Computed values

RbLaO2 (space group #166) was studied in HSE, where its electronic permittivity equals 3.37, its refractive index equals 1.84, its birefringence equals 0.132, its reflectance below the gap equals 0.087 and its electronic polarisability equals 8.34 Å³ per formula unit.
Within r2SCAN and HSE06, Nd2Tc2O7 (space group Fd-3m) is found to have an electronic permittivity of 5.35, an ionic permittivity of 15.2, a refractive index of 2.31, a birefringence of 0.000, a reflectance below the gap of 0.157 and an electronic polarisability of 20.2 Å³ per formula unit.
Within HSE, CsV(SO4)2 (space group P-3) is found to have an electronic permittivity of 2.63, a refractive index of 1.62, a birefringence of 0.041, a reflectance below the gap of 0.056 and an electronic polarisability of 15.4 Å³ per formula unit.
Li2W2O7 (space group #2) was studied in HSE, where its electronic permittivity equals 3.34, its refractive index equals 1.83, its birefringence equals 0.188, its reflectance below the gap equals 0.086 and its electronic polarisability equals 14.2 Å³ per formula unit.
Within HSE, AgScTiS4 (space group #74) is found to have an electronic permittivity of 8.92, a refractive index of 2.99, a birefringence of 0.205, a reflectance below the gap of 0.248 and an electronic polarisability of 25.0 Å³ per formula unit.
Within r²SCAN, Cu2ZrTeSeS (space group #12) is found to have an electronic permittivity of 11.1, an ionic permittivity of 3.50, a refractive index of 3.33, a birefringence of 0.897, a reflectance below the gap of 0.290 and an electronic polarisability of 25.3 Å³ per formula unit.
Within r2SCAN and r2SCAN+rVV10, PtSnSe4 (space group C2/m) is found to have an electronic permittivity of 12.4, an ionic permittivity of 4.11, a refractive index of 3.53, a birefringence of 0.582, a reflectance below the gap of 0.311 and an electronic polarisability of 27.0 Å³ per formula unit.
Within HSE, In7S10 (space group #155) is found to have an electronic permittivity of 5.23, a refractive index of 2.29, a birefringence of 0.092, a reflectance below the gap of 0.153 and an electronic polarisability of 62.4 Å³ per formula unit.
La2TiVS6 (space group P21/c) was studied in r2SCAN and PBEsol+U, where its electronic permittivity equals 13.5, its ionic permittivity equals 26.8, its refractive index equals 3.67, its birefringence equals 0.246, its reflectance below the gap equals 0.327 and its electronic polarisability equals 40.7 Å³ per formula unit.
Within HSE, NaH3Se2O6 (space group #14) is found to have an electronic permittivity of 2.71, a refractive index of 1.65, a birefringence of 0.052, a reflectance below the gap of 0.059 and an electronic polarisability of 12.4 Å³ per formula unit.
CaSeO3 (space group P21/c) was studied in r²SCAN, where its electronic permittivity equals 3.28, its ionic permittivity equals 5.47, its refractive index equals 1.81, its birefringence equals 0.130, its reflectance below the gap equals 0.083 and its electronic polarisability equals 7.30 Å³ per formula unit.
Within r²SCAN, Li2CeP2 (space group #164) is found to have an electronic permittivity of 12.2, an ionic permittivity of 10.1, a refractive index of 3.50, a birefringence of 0.792, a reflectance below the gap of 0.308 and an electronic polarisability of 18.7 Å³ per formula unit.
Within HSE, Fe2(SeO3)3 (space group #176) is found to have an electronic permittivity of 3.72, a refractive index of 1.93, a birefringence of 0.118, a reflectance below the gap of 0.100 and an electronic polarisability of 22.8 Å³ per formula unit.
Nb2PS10 (space group P21212) was studied in r2SCAN and r2SCAN+rVV10, where its electronic permittivity equals 5.17, its ionic permittivity equals 0.54, its refractive index equals 2.27, its birefringence equals 0.482, its reflectance below the gap equals 0.151 and its electronic polarisability equals 44.9 Å³ per formula unit.
Tb2CuGe4O12 (space group #2) was studied in r2SCAN and HSE06, where its electronic permittivity equals 3.23, its ionic permittivity equals 4.98, its refractive index equals 1.80, its birefringence equals 0.071, its reflectance below the gap equals 0.081 and its electronic polarisability equals 25.7 Å³ per formula unit.
Na2MnP5O15 (space group #11) was studied in r2SCAN+U and HSE06, where its electronic permittivity equals 2.47, its ionic permittivity equals 3.20, its refractive index equals 1.57, its birefringence equals 0.032, its reflectance below the gap equals 0.049 and its electronic polarisability equals 23.5 Å³ per formula unit.
ZnWF6 (space group #148) was studied in r2SCAN+U and HSE06, where its electronic permittivity equals 2.38, its ionic permittivity equals 3.95, its refractive index equals 1.54, its birefringence equals 0.018, its reflectance below the gap equals 0.045 and its electronic polarisability equals 7.93 Å³ per formula unit.
Ni3Ti3Te2O16 (space group #8) was studied in HSE, where its electronic permittivity equals 5.02, its refractive index equals 2.24, its birefringence equals 0.391, its reflectance below the gap equals 0.146 and its electronic polarisability equals 37.6 Å³ per formula unit.
C5H12CuIN2S (space group #2) was studied in r2SCAN and r2SCAN+rVV10, where its electronic permittivity equals 3.22, its ionic permittivity equals 1.01, its refractive index equals 1.79, its birefringence equals 0.262, its reflectance below the gap equals 0.081 and its electronic polarisability equals 24.3 Å³ per formula unit.
ZrBr2 (space group #2) was studied in HSE, where its electronic permittivity equals 5.99, its refractive index equals 2.45, its birefringence equals 0.332, its reflectance below the gap equals 0.176 and its electronic polarisability equals 12.3 Å³ per formula unit.
Na2Mg2RuH8 (space group #55) was studied in HSE, where its electronic permittivity equals 3.52, its refractive index equals 1.88, its birefringence equals 0.156, its reflectance below the gap equals 0.093 and its electronic polarisability equals 14.8 Å³ per formula unit.
NaScSi2O6 (space group C2/c) was studied in r²SCAN, where its electronic permittivity equals 2.95, its ionic permittivity equals 5.12, its refractive index equals 1.72, its birefringence equals 0.029, its reflectance below the gap equals 0.070 and its electronic polarisability equals 10.7 Å³ per formula unit. Measurements on it find a refractive index of 1.683 (at 589 nm, least principal value, optical measurement).
Within r²SCAN, Ba2Sr(AsO4)2 (space group #166) (remark: has imaginary modes) is found to have an electronic permittivity of 3.25, a refractive index of 1.80, a birefringence of 0.026, a reflectance below the gap of 0.082, an electronic polarisability of 20.3 Å³ per formula unit and a highest polar longitudinal frequency of 932 cm-1.
Cu2In2O5 (space group #33) was studied in HSE, where its electronic permittivity equals 4.38, its refractive index equals 2.09, its birefringence equals 0.118, its reflectance below the gap equals 0.125 and its electronic polarisability equals 13.6 Å³ per formula unit.